Calculated properties

With SevenNet-l3i5 (machine-learned potential), we obtain for Ba2SnRuO6 (space group P4/mmm, no. 123) a Hill-averaged shear modulus GH of 74.22 GPa, an E_Hill of 190.3 GPa, a single-crystal elastic constant C11 of 248.8 GPa, a single-crystal elastic constant C12 of 100.3 GPa, a single-crystal elastic constant C13 of 92.10 GPa and a single-crystal elastic constant C33 of 243.9 GPa.

Calculations on TaVCN (space group P31m) with PET-OMAD-S (machine-learned potential) yield a Hill-averaged shear modulus GH of 181.1 GPa, an E_Hill of 450.0 GPa, a single-crystal elastic constant C11 of 509.4 GPa, a single-crystal elastic constant C12 of 152.6 GPa, a single-crystal elastic constant C13 of 154.7 GPa and a single-crystal elastic constant C33 of 702.7 GPa.

Calculations on Cd2STe (space group R3m) with PBEsol yield a Hill-averaged shear modulus GH of 15.00 GPa, an E_Hill of 40.81 GPa, a single-crystal elastic constant C11 of 73.12 GPa, a single-crystal elastic constant C12 of 37.20 GPa, a single-crystal elastic constant C13 of 34.59 GPa and a single-crystal elastic constant C33 of 80.25 GPa.

With SevenNet-0 (machine-learned potential), we obtain for Al3As2Sb (space group I-4m2) a Hill-averaged shear modulus GH of 24.83 GPa, an E_Hill of 65.49 GPa, a single-crystal elastic constant C11 of 97.34 GPa, a single-crystal elastic constant C12 of 33.07 GPa, a single-crystal elastic constant C13 of 48.53 GPa and a single-crystal elastic constant C33 of 86.73 GPa.

Calculations on ordered Hg0.25Zn0.75S0.5Se0.5 (space group P3m1, no. 156) with PET-OMAD-S (machine-learned potential) yield a Hill-averaged shear modulus GH of 25.11 GPa, an E_Hill of 66.56 GPa, a single-crystal elastic constant C11 of 93.28 GPa, a single-crystal elastic constant C12 of 48.09 GPa, a single-crystal elastic constant C13 of 41.72 GPa and a single-crystal elastic constant C33 of 124.5 GPa.

Calculations on Cr4CN3 (space group Pm-3m) with MACE-MPA-0 (machine-learned potential) (remark: not the ground state) yield a Hill-averaged shear modulus GH of 101.4 GPa, an E_Hill of 262.8 GPa, a single-crystal elastic constant C11 of 448.2 GPa, a single-crystal elastic constant C12 of 98.16 GPa, a single-crystal elastic constant C44 of 69.20 GPa and a Poisson's ratio (Hill) of 0.296.

Calculations on WNbCo6 (space group P-6m2, no. 187) with PET-OMat-S (machine-learned potential) yield a Hill-averaged shear modulus GH of 124.3 GPa, an E_Hill of 317.5 GPa, a single-crystal elastic constant C11 of 419.2 GPa, a single-crystal elastic constant C12 of 169.4 GPa, a single-crystal elastic constant C13 of 130.0 GPa and a single-crystal elastic constant C33 of 445.4 GPa.

With PET-OMat-S+D3(BJ) (machine-learned potential), we obtain for Na2MgSe2 (space group Ibam, no. 72) a Hill-averaged shear modulus GH of 10.88 GPa, an E_Hill of 28.91 GPa, a Poisson's ratio (Hill) of 0.329, an aggregate compressional wave velocity VP of 3.706 km s⁻¹, a speed of sound (shear waves, polycrystal) of 1.872 km s⁻¹ and a Debye temperature (elastic) of 215.4 K.

Calculations on ordered Ga0.8Al0.2As (space group Cm, no. 8) with PET-OMat-S+D3(BJ) (machine-learned potential) yield a Hill-averaged shear modulus GH of 39.59 GPa and an E_Hill of 99.42 GPa.

With EAM (force field), we obtain for ZrTaW2Mo4 (space group R-3m) a Hill-averaged shear modulus GH of 105.2 GPa, an E_Hill of 275.5 GPa, a single-crystal elastic constant C11 of 384.9 GPa, a single-crystal elastic constant C12 of 173.3 GPa, a single-crystal elastic constant C13 of 165.9 GPa and a single-crystal elastic constant C33 of 395.9 GPa.

Calculations on SiS2 (space group P4_2/nmc, no. 137) with PBE+D3(BJ) yield a Hill-averaged shear modulus GH of 21.28 GPa, an E_Hill of 53.36 GPa and a ΔE relative to I-42d of 39.92 meV atom⁻¹.

Calculations on TiWZrC2 (space group R3m, no. 160) with PET-OMat-S (machine-learned potential) yield a Hill-averaged shear modulus GH of 117.0 GPa, an E_Hill of 295.8 GPa, a single-crystal elastic constant C11 of 397.4 GPa, a single-crystal elastic constant C12 of 109.1 GPa, a single-crystal elastic constant C13 of 125.2 GPa and a single-crystal elastic constant C33 of 369.3 GPa.

Calculations on Ga3PAs2 (space group P3m1, no. 156) with PBE yield a Hill-averaged shear modulus GH of 44.02 GPa, an E_Hill of 108.0 GPa, a single-crystal elastic constant C11 of 131.7 GPa, a single-crystal elastic constant C12 of 37.03 GPa and a single-crystal elastic constant C13 of 29.10 GPa.

Calculations on InN (space group F-43m) with MACE-MPA-0 (machine-learned potential) yield a Hill-averaged shear modulus GH of 46.89 GPa, an E_Hill of 123.4 GPa, a relative energy vs. the wurtzite polymorph of 24.16 meV atom⁻¹, a Poisson's ratio (Hill) of 0.316, a HV (empirical estimate) of 7.080 GPa and an aggregate compressional wave velocity VP of 5.138 km s⁻¹. In experiments on InN (P63mc), the nanoindentation hardness is 8.8 GPa (295 K, nanoindentation on the basal faces).

With PET-MAD-S 1.6 (machine-learned potential), we obtain for ordered Hf0.5Zr0.5 (space group Cm, no. 8) a Hill-averaged shear modulus GH of 41.63 GPa and an E_Hill of 107.4 GPa.

With rigid-ion Morse (force field), we obtain for ordered Mg0.4Zn0.6O (space group I-4m2, no. 119) a Hill-averaged shear modulus GH of 34.59 GPa, an E_Hill of 95.79 GPa, a single-crystal elastic constant C11 of 207.4 GPa, a single-crystal elastic constant C12 of 78.47 GPa, a single-crystal elastic constant C13 of 129.6 GPa and a single-crystal elastic constant C33 of 156.5 GPa.

Calculations on NbAl12 (space group Im-3, no. 204) with PET-OMat-S (machine-learned potential) yield a Hill-averaged shear modulus GH of 35.79 GPa, an E_Hill of 93.44 GPa, a single-crystal elastic constant C11 of 131.4 GPa, a single-crystal elastic constant C12 of 54.33 GPa and a single-crystal elastic constant C44 of 34.07 GPa.

With PET-OMAD-S (machine-learned potential), we obtain for LiMoS2 (space group R-3m, no. 166) a Hill-averaged shear modulus GH of 41.44 GPa, an E_Hill of 106.2 GPa, a single-crystal elastic constant C11 of 144.2 GPa, a single-crystal elastic constant C12 of 38.39 GPa, a single-crystal elastic constant C13 of 59.49 GPa and a single-crystal elastic constant C33 of 128.0 GPa.

Calculations on Mg2Co3Ni3C2 (space group P-4m2, no. 115) with PET-OMat-S (machine-learned potential) yield a Hill-averaged shear modulus GH of 80.28 GPa, an E_Hill of 210.0 GPa, a total energy with respect to the Pmmm-ordered phase of 9.536 meV atom⁻¹, a Poisson's ratio (Hill) of 0.308, an aggregate compressional wave velocity VP of 6.672 km s⁻¹ and a speed of sound (shear waves, polycrystal) of 3.514 km s⁻¹.

With PET-MAD-S 1.6 (machine-learned potential), we obtain for WTiCGe (space group R3m, no. 160) a Hill-averaged shear modulus GH of 78.41 GPa, an E_Hill of 199.5 GPa, a single-crystal elastic constant C11 of 271.7 GPa, a single-crystal elastic constant C12 of 111.6 GPa, a single-crystal elastic constant C13 of 89.52 GPa and a single-crystal elastic constant C33 of 207.1 GPa.

Calculations on ordered Ta0.5Nb0.5C (space group P-6m2, no. 187) with PET-OMAD-S (machine-learned potential) yield a Hill-averaged shear modulus GH of 160.1 GPa, an E_Hill of 407.9 GPa, a single-crystal elastic constant C11 of 546.5 GPa, a single-crystal elastic constant C12 of 183.6 GPa, a single-crystal elastic constant C13 of 162.6 GPa and a single-crystal elastic constant C33 of 594.1 GPa.

With PET-MAD-S 1.6+D3(BJ) (machine-learned potential), we obtain for Mg3PSb (space group P3m1, no. 156) a Hill-averaged shear modulus GH of 15.18 GPa, an E_Hill of 41.61 GPa, a single-crystal elastic constant C11 of 88.70 GPa, a single-crystal elastic constant C12 of 53.67 GPa, a single-crystal elastic constant C13 of 27.50 GPa and a single-crystal elastic constant C33 of 89.39 GPa.

Calculations on Ca2TiRuO6 (space group P4/mmm, no. 123) with PET-OMat-S (machine-learned potential) yield a Hill-averaged shear modulus GH of 78.88 GPa, an E_Hill of 205.5 GPa, a single-crystal elastic constant C11 of 275.1 GPa, a single-crystal elastic constant C12 of 140.1 GPa, a single-crystal elastic constant C13 of 110.2 GPa and a single-crystal elastic constant C33 of 292.9 GPa.

Calculations on InGaAlAs3 (space group P3m1, no. 156) with PBEsol yield a Hill-averaged shear modulus GH of 34.37 GPa, an E_Hill of 87.53 GPa, a single-crystal elastic constant C11 of 115.8 GPa, a single-crystal elastic constant C12 of 41.80 GPa, a single-crystal elastic constant C13 of 34.35 GPa and a single-crystal elastic constant C33 of 127.3 GPa.